Calculated properties

Sr2RuTcO6 in P21/c; DFT-r2SCAN; mass density: 6.37 g/cm3; energy relative to competing phases: 12 meV/atom; crystal binding energy relative to isolated atoms: 5.55 eV atom⁻¹; electronic density of states at the Fermi level N(EF): 0.20 per eV per atom
K2Mn5Cl12 in P2/m; r2SCAN+U+rVV10 (remark: the magnetic order is undecided); site magnetic moment (max.): 4.53 Bohr magnetons; spontaneous magnetization: 0.55 T; ferromagnetic stabilization energy relative to the lowest competing magnetic order: 0.0 meV per magnetic atom
BaSeO3 in P21/m; DFT-r2SCAN; net magnetic moment μ: 0.00 Bohr magnetons per atom
FeInF6 in R-3; r2SCAN+U; average volume per atom: 13.6 Å³/atom
DyAgGe in P-62m; DFT-r2SCAN (remark: 4f moments left out); net magnetic moment μ: 0.00 Bohr magnetons per atom
Li7Rh2Ga in Imma; DFT-r2SCAN; mass density: 3.76 g/cm3; crystal binding energy relative to isolated atoms: 2.67 eV atom⁻¹; electronic density of states at the Fermi level N(EF): 0.37 per eV per atom
KCr4O8 in I4/m; DFT-HSE06; theoretical electronic band gap: 0.00 eV
IrBi2 in Pbcn; DFT-r2SCAN; electronic density of states at the Fermi level N(EF): 0.488 per eV per atom
Cs3AcCl6 in P21/c; DFT-PBE; theoretical minimum vertical gap between the valence and conduction bands: 5.19 eV
CsHfO2F in P4/mmm; DFT-HSE06; E_form: -2.99 eV atom⁻¹
Bi2Cu8S9 in R-3m; DFT-r2SCAN; average volume per atom: 18.9 Å³/atom
LaLuAl2O6 in R32; DFT-r2SCAN; net magnetic moment μ: 0.00 Bohr magnetons per atom
Sr2Ga3 in Cmcm; DFT-r2SCAN; mass density: 4.58 g/cm3; energy relative to competing phases: 9 meV/atom; crystal binding energy relative to isolated atoms: 2.97 eV atom⁻¹; electronic density of states at the Fermi level N(EF): 0.51 per eV per atom
K2LiCoF6 in C2/m; r2SCAN+U; site magnetic moment (max.): 3.16 Bohr magnetons; spontaneous magnetization: 0.00 T; ferromagnetic stabilization energy relative to the lowest competing magnetic order: -1 meV per magnetic atom
BiMgO2Br in P4mm; DFT-HSE06; theoretical minimum vertical gap between the valence and conduction bands: 4.33 eV
YNi2Al5 in Immm; DFT-r2SCAN; E_form: -0.61 eV atom⁻¹
Ni2SiO4 spinel; r2SCAN+U; average volume per atom: 9.3 Å³/atom; vs measured: volume = 9.30 Å³/atom (293 K, diffraction)
RbNbI3 in P63/mmc; r2SCAN+rVV10; E_form: -0.96 eV atom⁻¹
ScAu2Si2 in I4/mmm; DFT-r2SCAN; mass density: 9.36 g/cm3; crystal binding energy relative to isolated atoms: 4.44 eV atom⁻¹; electronic density of states at the Fermi level N(EF): 0.25 per eV per atom
FeCo2Pd in I-4; DFT-r2SCAN; average volume per atom: 12.3 Å³/atom
CsAl2F6 in R-3m; DFT-r2SCAN; E_form: -3.42 eV atom⁻¹
USbAs in P4/nmm; DFT-r2SCAN; K0: 78 GPa
LuAgO2 in P63/mmc; DFT-HSE06; E_form: -2.34 eV atom⁻¹
Al3PSe3 in Pmm2; DFT-r2SCAN; mass density: 3.49 g/cm3; crystal binding energy relative to isolated atoms: 4.03 eV atom⁻¹